## RhNiCu$_2$Al$_4$ (space group #74)
optPBE-vdW results
average DOS within approximately ±0.4 eV of the Fermi level: 0.301 states/eV per atom

## VTiTaGe$_3$ (space group #44), at 10 GPa
r2SCAN results
cell parameter a: 3.567 Å
unit cell dimension b: 5.041 Å
unit-cell edge length c: 10.60 Å
crystallographic density D$_x$: 8.667 g cm⁻³
avg. NN distance r$_{NN}$: 2.483 Å
min. Ge–1NN distance: 2.437 Å

## C$_7$H$_5$AtO$_2$ (space group #4)
PET-MAD-S 1.6+D3(BJ) (machine-learned potential) results
remark: without LO-TO splitting
maximum zone-center phonon frequency (no LO-TO splitting): 3170 cm^-1

## TiNbCo$_2$Cu (space group #26)
LDA results
average DOS within approximately ±0.4 eV of the Fermi level: 0.860 states/eV per atom

## S$_8$O (space group #29)
r²SCAN+D3(BJ) results
harmonic mean of the directional hole effective masses: 1.956 m₀

## BaLaP$_2$O$_8$ (space group #164)
PBEsol results
remark: without LO-TO splitting
maximum zone-center phonon frequency (no LO-TO splitting): 990 cm^-1

## B1 YN
HSE06 results
theoretical bandgap: 1.1 eV
lab value: band gap 1.5 eV

## TaCo$_2$Al (space group #225), -0.5% biaxial strain in the (001) plane
EAM (force field) results
atomic volume: 14 A^3/atom

## TaGe2 (space group P6222)
PET-OMat-S (machine-learned potential) results
shear modulus (VRH average): 90.60 GPa
Hill Young's modulus E$_H$: 226.6 GPa
C$_{11}$: 249.7 GPa
C$_{12}$: 68.35 GPa
C$_{13}$: 105.0 GPa
C$_{33}$: 334.1 GPa

## RhCu2Al4 (space group Cmmm), +1% biaxial strain in the (001) plane
PBEsol results
atomic volume: 14 A^3/atom

## CV$_2$ (space group #164), -1.2% uniaxial strain along [0001]
PBEsol results
atomic volume: 10 A^3/atom
lab value: unstrained CV2 (Pbcn): volume 10.99 Å³/atom (diffraction)

## Ti2MoGe2Si4 (space group C222)
PET-OMAD-S (machine-learned potential) results
bulk modulus B$_0$: 149 GPa

## ScTa2In4 (space group I4/mmm)
PBEsol results
atomic volume: 21 A^3/atom

## Sr$_2$ZrO$_2$S$_2$ (space group #139)
r2SCAN results
atomic volume: 19 A^3/atom

## HfFe5 (space group F-43m)
PBEsol results
E$_{form}$: -0.2 eV atom⁻¹

## MnGe$_2$F$_6$ (space group #2)
rev-vdW-DF2 results
crystallographic density D$_x$: 3.519 g cm⁻³
avg. NN distance r$_{NN}$: 1.921 Å
cell parameter a: 5.109 Å
unit cell dimension b: 5.138 Å
unit-cell edge length c: 6.148 Å
mean bond length between the Mn site and its 4 nearest neighbours: 2.116 Å